DFT results

formula & symmetry & case & functional & remark & result & experiment \\
\hline
Ni$_3$O & P6$_3$22, #182 & on the lattice of Ni3N & PBEsol & - & density of states within about 0.2 eV of the Fermi level 1.302 states/eV per atom; spin polarisation near the Fermi level 5.30 %; elastic constant C11 226.0 GPa; elastic constant C12 340.8 GPa; elastic constant C13 209.4 GPa; elastic constant C33 287.5 GPa & - \\
Ag$_3$GeF$_7$ & R3m, #160 & +3% uniaxial strain along [11-20], other dimensions held & PBEsol & - & computed band gap 0.64 eV & - \\
Cd3GeS3Te & Amm2 & -1.5% biaxial strain in the (001) plane & HSE06 & - & electron effective mass 0.40 electron masses & - \\
TaIr7 & Fm-3m & - & PET-MAD-S 1.6 (machine-learned potential) & - & longitudinal speed of sound in a polycrystal 5.055 km/s; transverse speed of sound in a polycrystal 3.069 km/s; elastic Debye temperature 412.7 K & - \\
SnGe2SiSe8 & P-4 & +0.5% biaxial strain in the (100) plane & HSE06 & - & computed band gap 2.72 eV & - \\
Mg2RuH6 & Fm-3m & at 6 GPa & WC & doubtful & hole mass (harmonic mean over directions) 8.488 m_e & - \\
Hf1 S6 Sn1 Ti1 & R$\bar{3}$, No. 148 & under uniaxial strain of +1.5% in the [11$\bar{2}$0] direction & HSE06+D3 & - & computed smallest direct gap 1.538 eV; energy relative to the unstrained cell 1.620 meV/atom; uniaxial stress, positive in tension 1.681 GPa & - \\
zinc-blende MnTe & - & - & LDA & not the ground state & volume 27.6 Å³ per atom & MnTe (P63/mmc): volume = 25.70 Å³/atom (300 K, diffraction) \\
Hg$_3$SSe$_2$ & P3m1, #156 & -1% uniaxial strain along [0001] & Stillinger-Weber (force field) & - & energy relative to the unstrained cell 0.551 meV/atom; uniaxial stress, positive in tension -0.646 GPa & - \\
SiSn & I$\bar{4}$, #82 & - & MS2 & - & volume 26.6 Å³ per atom & - \\
VNi$_2$Si$_2$ & I4/mmm, #139 & - & HSE06 & doubtful: it includes the strain energy of another functional's geometry & formation energy -0.50 eV per atom & - \\
RbCuC2 & P4/mmm & - & SevenNet-0 (machine-learned potential) & - & formation energy 0.19 eV per atom & - \\
MgAu$_2$Al & Fm$\bar{3}$m, #225 & - & HSE06 & - & volume 16.8 Å³ per atom & - \\
GeSiO4 & Fdd2 & -1.5% uniaxial strain along [001] & GLLB-SC & - & computed band gap 7.90 eV & - \\
TmMn$_2$Ge$_2$ & I4/mmm, #139 & +3% biaxial strain in the (110) plane, other dimensions held & HSE06 & - & magnetic moment 1.94 μB per atom & - \\
In$_7$N$_3$As$_3$Sb & Imm2, #44 & - & LDA & doubtful: it includes the strain energy of another functional's geometry & formation energy -0.06 eV per atom & - \\
Sc$_6$In$_2$N & Fm$\bar{3}$m, #225 & +1.5% biaxial strain in the (111) plane & r²SCAN & - & volume 20.8 Å³ per atom & - \\
MgCd3SeTe3 & P3m1 & -3.6% biaxial strain in the (0001) plane, other dimensions held & LDA (VWN) & - & computed smallest direct gap 0.389 eV & - \\
ScAlN2 & Pca21 & - & GLLB-SC & - & electron effective mass 0.79 electron masses & - \\
C$_{10}$H$_{24}$P$_2$O$_4$ & C2/m, #12 & +2% uniaxial strain along [001] & r2SCAN+D3(BJ) & - & volume 9.3 Å³ per atom & - \\
C4H11NO2 & P21/c & at 4.5 GPa & rVV10 & without LO-TO splitting & highest zone-center phonon 3363 cm⁻¹ & - \\
In$_3$GaSe$_4$ & R3m, #160 & - & PET-MAD-S 1.6+D3(BJ) (machine-learned potential) & - & lowest optical phonon at the zone centre (negative if imaginary) 18.78 cm⁻¹ & - \\
YMnRh2 & P4/mmm & - & PET-OMat-S (machine-learned potential) & - & bulk modulus 120 GPa & - \\
Ni3Sb4 & C2/m & - & MACE-MPA-0 (machine-learned potential) & - & formation energy -0.16 eV per atom & - \\
TiGeO$_4$ & I$\bar{4}$m2, #119 & - & MS0 & - & formation energy -2.52 eV per atom & - \\
Ga$_5$AsSb$_4$ & I$\bar{4}$, #82 & - & HSE06 & - & lattice constant a 9.553 Å; lattice constant c 6.044 Å; density 5.482 g/cm³; mean distance to the nearest neighbour 2.564 Å; shortest distance from Ga to its first shell of neighbours 2.485 Å; longest distance from Ga to its first shell of neighbours 2.660 Å & - \\
hcp Ni & P63/mmc & +1.5% uniaxial strain along [0001] & PBEsol & - & lattice constant a 2.437 Å; lattice constant c 4.075 Å; density 9.303 g/cm³; mean distance to the nearest neighbour 2.437 Å; shortest distance from Ni to its first shell of neighbours 2.437 Å; longest distance from Ni to its first shell of neighbours 2.476 Å & unstrained Ni (fcc, Fm-3m): density = 8.8 g/cm³ (298 K); unstrained Ni (α, hcp, P63/mmc): a = 2.49 Å \\
K$_2$O & R$\bar{3}$m, #166 & - & HISS+SOC & - & electron effective mass 0.79 electron masses & - \\
FeTaNbO$_6$ & Cm, #8 & spins parallel & PBEsol & - & lattice constant a 9.777 Å; lattice constant b 3.758 Å; lattice constant c 6.546 Å; density 6.469 g/cm³; mean distance to the nearest neighbour 1.875 Å & - \\
Y4Cu4Se3STe4 & Pm & - & PBEsol & - & electron effective mass 0.63 electron masses & - \\
Fe3Ni & Immm & at 8 GPa & r²SCAN & - & density of states within about 0.2 eV of the Fermi level 0.699 states/eV per atom; mean Fermi velocity 3.654 10⁵ m/s; spin polarisation near the Fermi level -62.39 %; largest spin moment on one atom 2.827 μB & - \\
La$_2$Rh$_4$FeSb$_3$ & P$\bar{4}$m2, #115 & - & r²SCAN & - & volume 20.8 Å³ per atom & - \\